monoclinic Pb3CGe2 (Cm, no. 8) by PET-MAD-S 1.6 (machine-learned potential) -> bulk modulus 52 GPa
VHf2S3Se3 (P3m1) by vdW-DF-cx -> largest spin moment on one atom 1.302 μB
YTaO4 (P21/c) by DFT-PBEsol (remark: doubtful) -> hole mass (harmonic mean over directions) 2.148 m_e
cubic HfTa3C4 (Pm-3m, no. 221), biaxial ε_∥ = +2%, (111) plane by DFT-PBE -> lowest optical phonon at the zone centre (negative if imaginary) 132.1 cm⁻¹
orthorhombic MnFe2Ni3 (Pmmm, no. 47) by DFT-PBE -> net magnetic moment 1.4 μB/atom
tetragonal ordered Cd0.2Hg0.8S (I-4m2, no. 119) by DFT-PBE -> volume 27 Å³/atom
tetragonal ordered Cs0.5Rb0.5CaI3 (P4/mmm, no. 123) by DFT-PBE (remark: doubtful: it includes the strain energy of another functional's geometry) -> formation energy -1.7 eV/atom
TiCoSi (Pnma) by PET-MAD-S 1.6 (machine-learned potential) -> volume 13 Å³/atom
NbRe3S4Se4 (P3m1) by PBE+D3(BJ) -> formation energy -0.5 eV/atom
cubic PdSi (palladium monosilicide) (P2_13, no. 198) by PET-MAD-S 1.6 (machine-learned potential) -> volume 14 Å³/atom; vs expt.: PdSi (Pnma): volume 14.65 Å³/atom (diffraction)
monoclinic ordered CdS0.125Se0.875 (Pm, no. 6), under +4.5% shear between [100] and [001] by DFT-PBEsol -> mean electron effective mass 0.06 m_e
rhombohedral LiGaO2 (lithium gallium oxide) (R-3m, no. 166), lattice fixed to that of LiInO2 by MACE-MPA-0 (machine-learned potential) -> lowest optical phonon at the zone centre (negative if imaginary) -107.3 cm⁻¹
cubic SrHg (Pm-3m, no. 221) by DFT-PBE -> bulk modulus 28 GPa
Ruddlesden–Popper Na2La2Ti3O10, biaxial ε_∥ = +3%, (001) plane by PET-OMAD-S (machine-learned potential) -> volume 13 Å³/atom; vs expt.: unstrained Na2La2Ti3O10 (I4/mmm): volume 12.36 Å³/atom (diffraction)
rhombohedral Bi2S3 (bismuth trisulfide) (R-3m, no. 166), +2% strain along the [11-20] axis, no transverse cell relaxation by PBE+D3(BJ) -> energy relative to the unstrained cell 2.645 meV/atom, uniaxial stress, positive in tension 1.819 GPa
ZrS2 (zirconium(IV) sulfide), two-dimensional (2D) nanosheet by PET-MAD-S 1.6 (machine-learned potential) (remark: without LO-TO splitting) -> highest zone-center phonon frequency 337 cm-1
monoclinic MgZn2O3 (Cm, no. 8) by DFT-PBE -> hole mass (harmonic mean over directions) 0.705 m_e
cubic AsS (arsenic(II) sulfide) (Fm-3m, no. 225) by DFT-PBEsol -> density of states within about 0.2 eV of the Fermi level 0.595 states/eV per atom
BC8 elemental silicon by PET-MAD-S 1.6 (machine-learned potential) -> volume 18 Å³/atom; vs expt.: volume 18.26 Å³/atom (diffraction)
monoclinic ZrSnTe4 (P2/m, no. 10) by DFT (LDA) -> density of states within about 0.2 eV of the Fermi level 0.484 states/eV per atom
trigonal ordered Ge0.75Si0.25 (P3m1, no. 156), biaxial ε_∥ = -2.25%, (0001) plane by DFT-PBEsol -> volume 21 Å³/atom
orthorhombic Ag3Co (Imm2, no. 44) by DFT-PBEsol -> density of states within about 0.2 eV of the Fermi level 1.021 states/eV per atom, mean Fermi velocity 2.631 10⁵ m/s, spin polarisation near the Fermi level -69.59 %, largest spin moment on one atom 1.671 μB
Y2RuMnO6 (Fm-3m) by CHGNet 0.3.0 (machine-learned potential) -> lowest optical phonon at the zone centre (negative if imaginary) -367.9 cm⁻¹
Mg4HfTiO8 (P2221), +2.4% biaxial strain in the (001) plane by DFT-PBEsol -> energy relative to the unstrained cell 7.298 meV/atom, mean in-plane stress, positive in tension 4.423 GPa
rhombohedral InGa5Sb6 (R3, no. 146) by SevenNet-0 (machine-learned potential) -> lowest optical phonon at the zone centre (negative if imaginary) 44.01 cm⁻¹
orthorhombic ordered Zr0.25Ti0.75O2 (C222, no. 21), +3% axial strain in the [001] direction by GFN1-xTB (tight binding) (remark: doubtful) -> hole mass (harmonic mean over directions) 2.401 m_e
rhombohedral RbNiSbO4 (R-3, no. 148) by DFT (r2SCAN) -> net magnetic moment 0.0 μB/atom
rhombohedral PbZnSSe (R3m, no. 160) by DFT (LDA) (remark: doubtful: it includes the strain energy of another functional's geometry) -> formation energy -0.5 eV/atom
rhombohedral Cs2SnBr3I3 (R3m, no. 160), biaxial ε_∥ = +2%, (11-20) plane by DFT (r2SCAN) -> calculated smallest direct gap 0.937 eV; vs expt.: unstrained Cs2SnBr3I3 (cubic, Fm-3m): band gap 1.43 eV
Zr2NbC3 (Immm) by DFT-PBE -> formation energy -0.8 eV/atom
trigonal HfZr2N3 (P-3m1, no. 164), biaxial ε_∥ = +2%, (0001) plane by revPBE -> density of states within about 0.4 eV of the Fermi level 0.332 states/eV per atom
InAlAsSb (Pm) by DFT-PBE -> volume 30 Å³/atom